Calculated properties

- Zn$_{4}$S$_{2}$SeTe (#25), (010) biaxial strain, ε = -2%: TPSS ΔE vs. the undeformed cell 10.66 meV/atom, mean in-plane stress σ$_{∥}$ (positive = tensile) -2.339 GPa
- Ga$_{6}$AlSb$_{7}$ (#160): GGA-PBE unit-cell edge length a 4.399 Å, lattice parameter c 75.37 Å, calculated density 5.118 g/cm3, average distance from each atom to its closest neighbor 2.692 Å
- In$_{5}$PSb$_{4}$ (#160): PET-OMAD-S (machine-learned potential) average volume per atom 32.6 Å³ per atom
- bcc ruthenium metal: r²SCAN density of states N(E) averaged over approximately E$_{F}$ ± 0.2 eV 1.806 states/eV per atom, mean Fermi speed 3.943 10⁵ m/s
- tetragonal perovskite barium titanium oxide: r²SCAN average volume per atom 13.0 Å³ per atom [expt.: volume = 12.86 Å³/atom (diffraction)]
- AlB2N3 (Cm), +1% uniaxial strain along [001]: GGA-PBE ΔE vs. the undeformed cell 0.491 meV/atom, stress along the uniaxial loading direction (positive for tension) 1.859 GPa
- NaCl-type vanadium monohydride: GGA-PBE (remark: doubtful: the cell is unstable against strain in DFT) elastic stiffness constant C$_{11}$ 171.9 GPa, elastic stiffness constant C$_{12}$ 212.5 GPa, elastic stiffness constant C$_{44}$ -35.22 GPa
- Mo$_{5}$B$_{6}$ (#65), lattice parameters set to Ta$_{5}$B$_{6}$ values: r2SCAN+rVV10+SOC theoretical electronic band gap 0.00 eV
- Pt$_{4}$SiGe$_{3}$ (#6), (100) biaxial strain, ε = +2%: GGA-PBEsol average volume per atom 16.1 Å³ per atom
- Ni3Si (Pm-3m), +1% biaxial strain in the (001) plane: GGA-PBEsol (remark: without LO-TO splitting) top zone-centre optical mode 335 cm-1
- Co$_{3}$Ni$_{3}$Cd$_{2}$N$_{2}$ (#47), +1.5% uniaxial deformation along [100]: PET-OMat-S (machine-learned potential) average volume per atom 11.5 Å³ per atom
- Zn4GeSiO8 (I-4), +2% uniaxial strain along [110]: PW91 theoretical electronic band gap 2.20 eV